* cubic Si₇Ge in P4̄3m: LDA volume 19.8 Å3/atom
* rhombohedral Pb₂SeTe in R3̄m: PBEsol volume 30.8 Å3/atom
* monoclinic Mg₃CdZn₂O₆ in Cm: PBEsol volume 12.5 Å3/atom
* ScInGa4Al2N8 in I-4m2: MACE-MPA-0 (machine-learned potential) volume 12.2 Å3/atom
* orthorhombic Sc₂Pb₄NbBiO₁₂ in Pmm2: PBEsol volume 14.0 Å3/atom
* wurtzite CdSe in P63mc: PBE volume 29.6 Å3/atom [expt.: volume = 28.05 Å³/atom (diffraction)]
* InAlS3 in R32: PBEsol volume 19.5 Å3/atom
* stishovite (SiO2) in P42/mnm: RPBE volume 8.2 Å3/atom [expt.: volume = 7.77 Å³/atom (diffraction)]
* tetragonal Al₈AsP₃Sb₄ in I4̄m2: PBEsol volume 24.9 Å3/atom
* monoclinic PtSSe in P2₁/m: optB88-vdW volume 20.6 Å3/atom
* trigonal CoSi₂ in P3̄m1: PBE volume 12.4 Å3/atom [expt.: CoSi2 (Fm-3m): volume = 12.87 Å³/atom (diffraction)]
* triclinic Li₃Ga₂AlSO₅ in P1: PBEsol volume 9.8 Å3/atom
* Co2Ni2Al3In in I4mm: PBEsol volume 12.4 Å3/atom
* wurtzite BeO in P63mc: PBE volume 7.0 Å3/atom [expt.: volume = 6.90 Å³/atom (diffraction)]
* orthorhombic Nb₂VSnO₈ in Imm2: r²SCAN volume 11.7 Å3/atom
* MgZnCl4 in C2/m: LDA volume 20.5 Å3/atom
* monoclinic AsP₂N₅ in Cm: PBEsol volume 10.1 Å3/atom
* Sr2Hf2Pb2Bi in Cc: PBE volume 30.8 Å3/atom
* monoclinic VMoNi₄ in C2/m: PET-OMat-S (machine-learned potential) volume 11.9 Å3/atom
* monoclinic Al₂InGa₃As₆ in Cm: r²SCAN volume 23.7 Å3/atom
* cubic SiC₂N₄ in Pn3̄m: PBE volume 21.3 Å3/atom
* CoNi2Fe in P4/mmm: EAM (force field) volume 11.1 Å3/atom
* monoclinic Co₂CuAl in C2/c: PBEsol volume 11.3 Å3/atom
* cubic Cd₄SeS₃ in P4̄3m: MACE-MPA-0 (machine-learned potential) volume 27.2 Å3/atom
* Ge-IV: Tersoff (force field) volume 21.0 Å3/atom [expt.: Ge (Fd-3m): volume = 22.63 Å³/atom (298 K, diffraction)]
* tetragonal AlGaP₂ in P4̄m2: GFN1-xTB (tight binding) volume 21.9 Å3/atom
* tetragonal KAlTe₂ in I4/mcm: LDA volume 29.5 Å3/atom
* monoclinic Al₃In₅Ga₂As₁₀ in Pm: PBEsol volume 25.4 Å3/atom
* rhombohedral InGa₃O₆ in R3: PET-MAD-S 1.6+D3(BJ) (machine-learned potential) volume 10.3 Å3/atom
* monoclinic RuCoAl₂ in P2₁: MACE-MPA-0 (machine-learned potential) volume 13.2 Å3/atom
* orthorhombic ZrSnH₃ in Cmcm: PBE volume 12.0 Å3/atom
* trigonal SnCSi in P3m1: PBEsol volume 17.2 Å3/atom